{"compound": "Na2AuGaF6", "space_group": "C2/m", "method": "DFT-r2SCAN", "volume [Å³ per atom]": 14.0}
{"compound": "In3S4", "space_group": "Fd-3m", "method": "DFT (LDA)", "volume [Å³ per atom]": 23.1, "measured": "volume = 22.02 Å³/atom (diffraction)"}
{"compound": "AgLaSe2", "space_group": "R-3m", "method": "MACE-MPA-0 (machine-learned potential)", "volume [Å³ per atom]": 26.4}
{"compound": "Ni2CuSb", "space_group": "P4/mmm", "method": "PET-OMat-S (machine-learned potential)", "volume [Å³ per atom]": 13.4}
{"compound": "CoSi2", "space_group": "Pnnm", "method": "GFN1-xTB (tight binding)", "volume [Å³ per atom]": 14.4, "measured": "CoSi2 (Fm-3m): volume = 12.87 Å³/atom (diffraction)"}
{"compound": "CoAl8", "space_group": "I4/mmm", "method": "SevenNet-0 (machine-learned potential)", "volume [Å³ per atom]": 15.4}
{"compound": "HgCd2SSe2", "space_group": "Imm2", "method": "BEEF-vdW", "volume [Å³ per atom]": 29.6}
{"compound": "InAl3P3Sb", "space_group": "Pmm2", "system": "uniaxially strained by -1% along [001]", "method": "MACE-MPA-0 (machine-learned potential)", "volume [Å³ per atom]": 24.0}
{"compound": "CsCl-type LiCl", "method": "DFT (LDA)", "volume [Å³ per atom]": 16.0, "measured": "LiCl (Fm-3m): volume = 17.00 Å³/atom (diffraction)"}
{"compound": "NaLuSe2", "space_group": "R-3m", "method": "DFT-HSE06", "volume [Å³ per atom]": 24.9}
{"compound": "LaPdIn2Si", "space_group": "I4mm", "method": "DFT-PBEsol", "volume [Å³ per atom]": 21.8}
{"compound": "KBiHf2O6", "space_group": "R3", "method": "DFT-HSE06", "volume [Å³ per atom]": 14.0}
{"compound": "C8O4Te2", "space_group": "Pnnm", "method": "rVV10", "volume [Å³ per atom]": 16.0}
{"compound": "NaHSe", "space_group": "P21/m", "method": "BEEF-vdW", "volume [Å³ per atom]": 20.2}
{"compound": "LaAgW2O8", "space_group": "I-4", "system": "uniaxially strained by +1% along [110]", "method": "DFT-PBEsol", "volume [Å³ per atom]": 13.7}
{"compound": "SnPt3S3Se5", "space_group": "Pm", "system": "-1% biaxial strain parallel to (001)", "method": "rev-vdW-DF2", "volume [Å³ per atom]": 21.3}
{"compound": "Nb2IrAl5", "space_group": "C2/m", "method": "HSE03", "volume [Å³ per atom]": 15.8}
{"compound": "HgMoF6", "space_group": "P63/mmc", "method": "DFT-r2SCAN", "volume [Å³ per atom]": 18.1}
{"compound": "alpha-nitrogen (N)", "system": "P = 1 GPa", "method": "HSE06+D3", "remark": "doubtful: the pseudopotential, basis or grid may have caused an error", "volume [Å³ per atom]": 18.5}
{"compound": "Sr3Ag2Zn2P4", "space_group": "P-3m1", "system": "+1.2% biaxial strain parallel to (10-10)", "method": "PET-OMat-S (machine-learned potential)", "volume [Å³ per atom]": 23.1}
{"compound": "Nb2PdS4", "space_group": "C2/m", "method": "DFT-r2SCAN", "volume [Å³ per atom]": 17.7}
{"compound": "W3MoN4", "space_group": "Fmm2", "method": "PET-OMAD-S (machine-learned potential)", "volume [Å³ per atom]": 10.0}
{"compound": "MgTe2", "space_group": "R-3m", "method": "DFT (LDA)", "volume [Å³ per atom]": 32.3, "measured": "MgTe2 (Pa-3): volume = 28.89 Å³/atom (diffraction)"}
{"compound": "AgCu2AsSe4", "space_group": "P-42m", "method": "PET-OMAD-S (machine-learned potential)", "volume [Å³ per atom]": 19.8}